{"compound": "Ga₄As₃N", "space_group": "Pm3̄m", "method": "PET-OMat-S (machine-learned potential)", "V/N [Å^3/atom]": 17.5}
{"compound": "Cs3H2F", "space_group": "P-3m1", "method": "PBEsol", "bulk modulus B0 [GPa]": 14}
{"compound": "Ni5GaP", "space_group": "P4/mmm", "system": "+2% biaxial strain in the (100) plane, other dimensions held", "method": "r2SCAN", "calculated Eg [eV]": 0.00}
{"compound": "Sn₂Cu₂U", "space_group": "P4/nmm", "method": "HSE06", "magnetization M [μ_B/atom]": 0.59}
{"compound": "C₁₀H₁₀I₂CdN₆O₂", "space_group": "P1̄", "method": "r2SCAN+D3(BJ)", "remark": "doubtful: it includes the strain energy of another functional's geometry", "formation energy [eV/atom]": -0.28}
{"compound": "Sn₂LaKO₆", "space_group": "I4̄2m", "system": "ε_biax = -2% in the (001) plane", "method": "r2SCAN+rVV10", "calculated Eg [eV]": 2.71}
{"compound": "TiO₂", "space_group": "Fd3̄m", "experimental value": "TiO2 (phase not stated): Debye temperature 782 K", "method": "LDA", "ΘD (elastic) [K]": 355.8}
{"compound": "C6H18Cr2N12", "space_group": "R-3", "system": "+1.6% uniaxial strain along [1-100], other dimensions held", "method": "rVV10", "calculated Eg [eV]": 1.94}
{"compound": "FeTi₂", "space_group": "I4/mmm", "system": "ε_biax = +1% in the (110) plane", "method": "r2SCAN", "ε⊥ (normal to the (110) plane) [%]": -0.993}
{"compound": "Al₂CuPSe₂", "space_group": "I4̄m2", "method": "PET-MAD-S 1.6+D3(BJ) (machine-learned potential)", "lowest optical-branch frequency at the BZ center (negative for an imaginary mode) [cm⁻¹]": 68.51}
{"compound": "Hg₂Ge₂SeS", "space_group": "Fmm2", "method": "SCAN+rVV10", "remark": "doubtful: it includes the strain energy of another functional's geometry", "formation energy [eV/atom]": -0.12}
{"compound": "NiYb₂BaO₅", "space_group": "Immm", "system": "+0.75% strain applied along the [001] axis", "method": "PBEsol", "remark": "doubtful", "E_strain [meV per atom]": 0.406, "σ (uniaxial, tension positive) [GPa]": 1.515}
{"compound": "Sc₄La₂P₂S", "space_group": "Cm", "method": "HSE12s", "calculated Eg [eV]": 0.00}
{"compound": "Nb₂Ta₆Sc", "space_group": "P3̄m1", "system": "-2% strain applied along the [112̄0] axis", "method": "PET-OMat-S (machine-learned potential)", "E_strain [meV per atom]": 2.460, "σ (uniaxial, tension positive) [GPa]": -2.094}
{"compound": "ZrCrSi4C6", "space_group": "Pmm2", "method": "MACE-MPA-0 (machine-learned potential)", "lowest optical-branch frequency at the BZ center (negative for an imaginary mode) [cm⁻¹]": 63.56}
{"compound": "BeGa2SiN4", "space_group": "I-42m", "method": "PET-OMat-S (machine-learned potential)", "bulk modulus B0 [GPa]": 189}
{"compound": "Fe2Ni5Pd5", "space_group": "Pmm2", "system": "Pmm2 order with 38% unlike pairs", "method": "r2SCAN", "magnetization M [μ_B/atom]": 0.96}
{"compound": "CuAl2-type Mo₂B", "experimental value": "volume 12.15 Å³/atom (diffraction)", "method": "PBEsol", "V/N [Å^3/atom]": 12.0}
{"compound": "RbScTe2", "space_group": "P63/mmc", "method": "evGW@r2SCAN", "calculated Eg [eV]": 2.57}
{"compound": "Ca₂Cs₂H₂Cl₃F", "space_group": "Cmme", "method": "SevenNet-0+D3(BJ) (machine-learned potential)", "G_VRH [GPa]": 16.48, "VRH Young's modulus [GPa]": 41.70, "Γ-point frequency of the computational cell's topmost phonon branch [cm⁻¹]": 1339, "relative energy E_rel (reference: Fmmm ordering) [meV per atom]": 11.85, "ν (Hill average)": 0.266, "aggregate compressional wave velocity VP [km s⁻¹]": 4.079}
{"compound": "GaCuBeSe₃", "space_group": "Cc", "method": "HSE06", "total energy with respect to the Cm configuration with 71% unlike-atom pairs [meV per atom]": -0.453}
{"compound": "TiMo₃S₇Te", "space_group": "Pm", "method": "optPBE-vdW", "V/N [Å^3/atom]": 20.0}
{"compound": "TiZr₃S₈", "space_group": "R3̄m", "system": "pressurized to 4 GPa", "method": "HSE06+D3", "V/N [Å^3/atom]": 20.4}
{"compound": "FeTe₃", "space_group": "P2₁/m", "system": "lattice parameters set to TiTe₃ values", "method": "HSE06", "calculated Eg [eV]": 0.00}
{"compound": "TiCrH₅", "space_group": "Immm", "method": "r2SCAN+rVV10", "remark": "doubtful", "spin polarisation in the vicinity of the Fermi level [%]": -48.16}
{"compound": "PtNi", "space_group": "P2/m", "experimental value": "PtNi (disordered, Fm-3m): saturation moment per atom 0.25 μB (disordered, vibrating sample magnetometer)", "method": "HISS", "magnetization M [μ_B/atom]": 0.70}
{"compound": "GaAlCoY", "space_group": "Cmc2₁", "method": "LDA", "D(E) averaged from about 0.2 eV below to about 0.2 eV above EF [states/eV per atom]": 0.757}
{"compound": "Ag₂P₂S₇", "space_group": "C2/m", "method": "WC", "D(E) averaged from about 0.4 eV below to about 0.4 eV above EF [states/eV per atom]": 0.586}
{"compound": "NiSiP₂", "space_group": "P4̄m2", "system": "ε_biax = +1% in the (001) plane", "method": "PBEsol", "D(E) averaged from about 0.2 eV below to about 0.2 eV above EF [states/eV per atom]": 0.419, "mean carrier speed at the Fermi energy [10⁵ m/s]": 5.194, "E_strain [meV per atom]": 1.165, "mean biaxial stress (tension positive) [GPa]": 0.955}
{"compound": "Cr₂Ti₃N₄", "space_group": "C2/m", "system": "pressurized to 4 GPa", "method": "PET-OMAD-S (machine-learned potential)", "V/N [Å^3/atom]": 9.4}
{"compound": "In₄Cu₆AgAu", "space_group": "P3m1", "method": "PBEsol", "D(E) averaged from about 0.4 eV below to about 0.4 eV above EF [states/eV per atom]": 0.237}
{"compound": "LuCrO4", "space_group": "C2/c", "method": "r2SCAN", "density [g/cm³]": 7.104, "mean NN distance [Å]": 1.816, "lattice parameter a [Å]": 7.013, "b lattice parameter [Å]": 11.06, "unit-cell parameter c [Å]": 4.959, "∠(a, c) of the conventional cell [degrees]": 135.0}